First-principles data

Formula, Space group, experimental value, Functional, Remark, Calculated VBM–CBM gap [eV]
Sr2ScRh4Sb3, P-4m2, -, r2SCAN meta-GGA, -, 0.00
YbMn2O5, Pbam, -, HSE06 hybrid DFT, -, 2.81
Sr2SnO4, P42/ncm, "Sr2SnO4 (Cmce): optical gap 4.6 eV (roughly, at an unstated temperature, by optical absorption)", GW (G₀W₀@r2SCAN), -, 5.22
Cs2LiAuCl6, I4/mmm, -, HSE06 hybrid DFT, -, 2.32
MgAg2Zn10, Fmmm, -, r2SCAN meta-GGA, -, 0.00
Mn3OF8, Cc, -, HSE06 hybrid DFT, -, 2.44
BaRhRuO6, P312, -, r2SCAN meta-GGA, -, 0.09
Ca3Dy2UN6, C2/m, -, HSE06 hybrid DFT, 4f levels left out, 2.70
SnSbP, C2/m, -, r2SCAN+rVV10, -, 0.00
VNi2Rh5, Fmm2, -, r2SCAN meta-GGA, -, 0.00
sodalite-type Sr4Al6O12Te, -, -, HSE06 hybrid DFT, -, 3.76
Ag4P2S7, C2/c, -, HSE06 hybrid DFT, -, 2.90
K2VBr2F4, Fmmm, -, HSE06 hybrid DFT, -, 2.82
Tl2OsCl6, C2/m, -, r2SCAN+rVV10, -, 0.25
K2PaSb2Se6, C2/m, -, HSE06 hybrid DFT, -, 2.10
C13H19F2NO5, P-1, -, r2SCAN+rVV10, -, 3.37
Ba3CaPa2N6, C2/m, -, HSE06 hybrid DFT, -, 0.99
C7H7ClN2, Cc, -, HSE06 hybrid DFT, -, 4.36
C22H4F8O2, P-1, -, HSE06 hybrid DFT, -, 2.54
Ca2CuRhN2, Pmmm, -, HSE06 hybrid DFT, -, 0.00
K3TmF6, P21/c, -, HSE06 hybrid DFT, 4f levels left out, 8.76
layered double perovskite La2CuSnO6, -, -, HSE06 hybrid DFT, -, 3.30
Fe2Pd2Pt, Immm, -, HSE06 hybrid DFT, -, 0.00
CsK2TlCl4, P2/m, -, HSE06 hybrid DFT, -, 5.04